{"compound": "InBa2O3F", "space_group": "P4/nmm, tetragonal", "system": "In(Ba), 2c site (0.25, 0.25, 0.38)", "method": "r²SCAN with HSE06 band edges", "remark": "further charges may be stable", "(−/+) level relative to the valence band maximum [eV]": 2.15, "(−/+) level's depth below the conduction band minimum [eV]": 1.47}
{"compound": "bcc W", "system": "diffusion of the Nb(W)-V(W) complex", "method": "r²SCAN", "migration barrier for 3D diffusion [eV]": 1.87, "highest saddle-point energy for solute jumps [eV]": 1.40, "diffusion activation energy [eV]": 5.53, "monovacancy formation energy [eV]": 3.67, "vacancy–solute binding energy (positive values indicate attraction) [eV]": 0.01, "expt.": "W (phase not stated): activation energy of diffusion 137.6 kcal/mol, or 5.967 eV (polycrystal, for Nb, 1578 to 2640 K, radiotracer)"}
{"compound": "Ni2ZrP2", "space_group": "I4/mmm, tetragonal", "system": "(101) surface, Zr termination above Ni", "method": "r²SCAN", "E_vac − E_F [eV]": 3.6}
{"compound": "La3Sn7", "space_group": "Cmmm", "system": "(001) surface, ending in 5 Sn over La3Sn2 and, on the other side, ending in La3Sn2 over 5 Sn", "method": "r²SCAN", "mean specific surface energy [J/m²]": 0.90, "azimuthally averaged mean surface stress (tensile > 0) [N/m]": 0.7}
{"compound": "AuCu4Y", "space_group": "F-43m, cubic", "system": "(100) surface, Y termination above 2 Cu", "method": "r²SCAN", "E_vac − E_F [eV]": 2.7}
{"compound": "double perovskite In2MnNiO6", "method": "r²SCAN+U", "distance between the nearest manganese and oxygen atoms [Å]": 1.89, "distance between the nearest nickel and oxygen atoms [Å]": 2.02, "distance between the nearest indium and oxygen atoms [Å]": 2.14}
{"compound": "Ti3Ca2O8", "space_group": "C2/m, monoclinic", "system": "Co(Ti), on the 2a site, fractional coordinates 0, 0, 0", "method": "r²SCAN with HSE06 band edges", "remark": "further charges may be stable", "emission bandwidth at 300 K for electron capture by a center of charge 0 [eV]": 0.60}
{"compound": "MgAg2GeTe4", "space_group": "I-42m, tetragonal", "system": "(001) surface, half a plane of Ag termination above 2 Te, from the bulk band edges", "method": "r²SCAN+rVV10", "ionization energy [eV]": 4.9}
{"compound": "Sr6ScAl(BO3)6", "space_group": "R-3", "system": "B vacancy, in the growth that favours it most", "method": "r²SCAN with HSE06 band edges", "charge-state +2 formation energy (E_F at the VB maximum) [eV]": 0.48, "charge-state +1 formation energy (E_F at the VB maximum) [eV]": 1.29, "charge-state 0 formation energy (E_F at the VB maximum) [eV]": 3.45, "charge-state -1 formation energy (E_F at the VB maximum) [eV]": 5.73, "charge-state -2 formation energy (E_F at the VB maximum) [eV]": 9.01, "charge-state -3 formation energy (E_F at the VB maximum) [eV]": 12.29}
{"compound": "Mg2Ge3O8", "space_group": "C2/m, monoclinic", "system": "Ge(Mg)", "method": "HSE", "remark": "further charges may be stable", "(0/2+) level relative to the valence band maximum [eV]": 3.57, "(0/2+) level's depth below the conduction band minimum [eV]": 1.75}
{"compound": "orthorhombic SnS", "space_group": "Pnma, orthorhombic", "system": "(011) surface, S termination above Sn, from the bulk band edges", "method": "r²SCAN+rVV10", "ionization energy [eV]": 4.9, "expt.": "SnS (Pnma): ionisation energy 4.71 eV (single crystal, 300 K, XPS)"}
{"compound": "mazorite (Ba3P2O8)", "system": "Y(Ba), on the 3a site, fractional coordinates 0, 0, 0", "method": "r²SCAN with HSE06 band edges", "full width at half maximum of the emission band at 300 K for hole capture at charge -3 [eV]": 0.91}
{"compound": "AgCd2GaS4", "space_group": "I-42m", "system": "Cd on Ga's site, in the growth that favours it most", "method": "r²SCAN with HSE06 band edges", "charge-state +1 formation energy (E_F at the VB maximum) [eV]": 1.72, "charge-state 0 formation energy (E_F at the VB maximum) [eV]": 1.56, "charge-state -1 formation energy (E_F at the VB maximum) [eV]": 1.74}
{"compound": "trirutile Ta2MgO6", "system": "neutral V(Ta), under tantalum-rich conditions", "method": "r²SCAN", "formation energy before relaxation [eV]": 20.12, "total magnetic moment change ΔM [μB]": 1}
{"compound": "Sc0.208Y1.792O3", "space_group": "Ia-3, cubic", "system": "configurationally random alloy", "method": "r²SCAN", "formation energy per atom [eV atom⁻¹]": -3.9}
{"compound": "Y3Rh", "space_group": "Pnma", "system": "dilute S solute", "method": "r²SCAN", "remark": "it replaces Rh", "enthalpy of solution at saturation [eV]": 0.57, "relaxation volume ΔV_rel [Å³ per solute atom]": 2.0}
{"compound": "beta-Ga2O3", "space_group": "C2/m", "system": "Hf on Ga's site next to Si on Ga's site", "method": "HSE", "total magnetization for charge state q = +2 [μB]": 0}
{"compound": "BiHSe2O6", "space_group": "Cmc2_1, orthorhombic", "method": "r²SCAN+rVV10", "ΔV_vac across the monolayer [eV]": 0.46, "geometric thickness of one layer (without vdW radii) [Å]": 5.70, "d_interlayer (bulk) [Å]": 8.59, "shortest interlayer contact [Å]": 2.93}
{"compound": "Rb3Pr3P4S16", "space_group": "P-1", "system": "Pr on Rb's site, site 2i at 0.23 0.42 0.65, in the growth that favours it most", "method": "r²SCAN+rVV10 with HSE06 band edges", "remark": "further charges may be stable", "formation energy with the Fermi level at midgap [eV]": 1.90}
{"compound": "ordered ZnSnAs0.5P1.5", "space_group": "C2, monoclinic", "system": "C(As), at the chemical potential limit most favorable to the defect", "method": "r²SCAN with HSE06 band edges", "charge-state 0 formation energy (E_F at the VB maximum) [eV]": 3.01, "charge-state -1 formation energy (E_F at the VB maximum) [eV]": 3.03}
{"compound": "Mg2ZnS3", "space_group": "Cc", "system": "S on Zn's site, in the growth that favours it most", "method": "r²SCAN with HSE06 band edges", "charge-state +3 formation energy (E_F at the VB maximum) [eV]": 1.21, "charge-state +2 formation energy (E_F at the VB maximum) [eV]": 0.84, "charge-state +1 formation energy (E_F at the VB maximum) [eV]": 1.23, "charge-state 0 formation energy (E_F at the VB maximum) [eV]": 2.28, "charge-state -1 formation energy (E_F at the VB maximum) [eV]": 4.61, "charge-state -2 formation energy (E_F at the VB maximum) [eV]": 7.12}
{"compound": "zinc-blende BN", "system": "H(i)-V(B) pair", "method": "PBE0", "E_b (V(B)^{0} + H(i)^{+} -> (V(B)-H(i))^{+}, energy released on pairing) [eV]": 3.62, "E_b (V(B)^{-} + H(i)^{+} -> (V(B)-H(i))^{0}, energy released on pairing) [eV]": 5.50, "E_b (V(B)^{2-} + H(i)^{+} -> (V(B)-H(i))^{-}, energy released on pairing) [eV]": 6.46}
{"compound": "TaBa2N3", "space_group": "C2/c, monoclinic", "system": "(010) surface, 2 Ba termination above 2 N, 2 Ba and 2 N, from the bulk band edges", "method": "HSE", "electron affinity [eV]": -0.3}
{"compound": "MgZnO2", "space_group": "P3m1", "method": "r²SCAN", "calculated lowest direct bandgap [eV]": 2.31, "expt.": "MgZnO2 (alloy, P63mc): band gap 4.5 eV (film)"}